Computed values

DFT-r2SCAN run on CsFeF₄ in I4₁/a finished: maximum local magnetic moment = 3.80 μ_B, saturation magnetization = 0.00 T, magnetic energy difference ΔE = E_other − EFM (lowest-energy other order) = -1 meV per magnetic atom
DFT-r2SCAN run on RhSn₄ in I4₁/amd finished: mean atomic volume = 24.4 Å3/atom
r2SCAN+rVV10 run on half-Heusler LiZnN finished: shear elastic modulus = 97 GPa, Young's modulus (Y) = 234 GPa
DFT-r2SCAN run on Sr₄Be₃Ge₃F₂ in R3m finished: magnetization M = 0.00 μ_B/atom
DFT-r2SCAN run on MgCdSiS4 in I-4 finished: ρ = 3.06 g cm⁻³, energy relative to competing phases = 53 meV atom⁻¹, E_coh = 3.76 eV atom⁻¹
DFT-PBE run on Lu₂BiO₄I in Cmcm finished: formation energy per atom = -2.39 eV atom⁻¹
r2SCAN+U run on VF3 in Pnma finished: mean atomic volume = 12.8 Å3/atom; vs experiment: VF3 (R-3c): volume 12.95 Å³/atom (diffraction)
DFT-r2SCAN run on Eu2MgF6 in P-3 finished: formation energy per atom = -3.98 eV atom⁻¹
DFT-HSE06 run on Cu₂WO₄ in P2/c finished: theoretical E_gap = 2.51 eV; vs experiment: Cu2WO4 (P1): band gap 1.97 eV (powder, diffuse reflectance)
DFT-PBE run on KCrSe₂ in R3̄m finished: theoretical E_gap = 0.94 eV
DFT-PBE run on YUAs₂ in R3̄m finished: maximum local magnetic moment = 2.08 μ_B, saturation magnetization = 0.00 T, abs((N_↑ − N_↓)/(N_↑ + N_↓)) at EF = 0.0 %, magnetic energy difference ΔE = E_other − EFM (lowest-energy other order) = -12 meV per magnetic atom
r2SCAN fit to orders, mean field run on TlFeO₂ in R32, transition: Néel finished: mean-field Néel temperature T_N from energy mapping = 1783 K
DFT-r2SCAN run on Ta₂CuBe₃ in R3̄m finished: bulk modulus B = 180 GPa
HSE06+D3 run on LiAuS in Fddd finished: magnetization M = 0.00 μ_B/atom
r2SCAN+rVV10 run on ThMn₂AsN in Cmcm finished: maximum local magnetic moment = 3.84 μ_B, saturation magnetization = 0.02 T, abs((N_↑ − N_↓)/(N_↑ + N_↓)) at EF = 58 %, magnetic energy difference ΔE = E_other − EFM (lowest-energy other order) = -137 meV per magnetic atom
DFT-r2SCAN run on ScTaB₄ in Pmmm finished: mean atomic volume = 9.4 Å3/atom
DFT-PBE run on Mg₈Pd in I4/mmm finished: magnetization M = 0.00 μ_B/atom
DFT-r2SCAN run on NaRh₃B₂ in P6/mmm finished: ρ = 7.68 g cm⁻³, energy relative to competing phases = -92 meV atom⁻¹, E_coh = 5.37 eV atom⁻¹, DOS(EF) = 0.27 per eV per atom
r2SCAN+rVV10 run on Bi₂ZnTiO₆ in I4mm finished: formation energy per atom = -2.00 eV atom⁻¹
r2SCAN+U run on CsNaFeO3 in C2/c finished: maximum local magnetic moment = 3.12 μ_B, saturation magnetization = 0.00 T, magnetic energy difference ΔE = E_other − EFM (lowest-energy other order) = -39 meV per magnetic atom
r2SCAN+rVV10 run on CaMnNH in R3̄m finished: mean atomic volume = 12.5 Å3/atom
a learned potential (on structures that it relaxed and DFT didn't) run on Na2CdS2 in Pbcn, ion: Na, by: vacancy, directions: 1 finished: MLIP energy barrier for sodium migration via the vacancy mechanism = 0.03 eV
DD-r2SCANH run on K₂P₄S₁₁ in P1 finished: smallest vertical gap relative to the band gap Eg, both from DD-r2SCANH = 0.10 eV
DFT-r2SCAN run on SrLa₄Sb₄Te in I4/mmm finished: mean atomic volume = 35.8 Å3/atom